First-principles data

Within PET-OMAD-S (machine-learned potential), monoclinic LaTaO4 (P21/c) (remark: doubtful: it relaxed to a cell whose proportions differ from the given one's by over 8%) is found to have a mean atomic volume of 14.5 Å³ per atom. Experiment gives it a volume of 13.58 Å³/atom (diffraction).
Within PBEsol, GeZnO2 (P3m1, #156) is found to have a formation enthalpy of -1.06 eV per atom.
Within PBE, Sr5Al9 (R-3m, #166) (under biaxial strain of +2% in the (0001) plane, other dimensions fixed) is found to have an average nearest-neighbor distance of 2.996 angstrom, a minimum first-shell distance around Al of 2.726 angstrom and a longest Al–X distance (X = first-shell neighbor) of 3.497 angstrom.
Within TPSS, a 2D form of NiF2 is found to have an E_vac − E_VBM of 7.45 eV.
Hf5TiN6 (P-3m1, #164) was studied in SevenNet-l3i5 (machine-learned potential), where its formation enthalpy equals -1.78 eV per atom.
CdSiO3 (R-3, #148) (pressurized to 2 GPa) was studied in PBE, where its calculated energy gap equals 2.36 eV. Experimentally, CdSiO3 (P21/c) at ambient pressure has a band gap of 5.1 eV (powder, 10 K, synchrotron UV-VUV luminescence excitation edge).
CaF2-type CoSi2 ((001) plane strained biaxially by -1.6%) was studied in vdW-DF2, where its mean atomic volume equals 13.6 Å³ per atom. As measured, unstrained CoSi2 (Fm-3m) has a volume of 12.87 Å³/atom (diffraction).
rhombohedral Bi2Se3 ((0001) plane strained biaxially by +1%) was studied in PBE+D3(BJ) (remark: without LO-TO splitting), where its top zone-centre optical mode equals 175 1/cm. When unstrained Bi2Se3 (R-3m) is measured, the highest zone-centre phonon is 172.5 cm⁻¹ (Raman).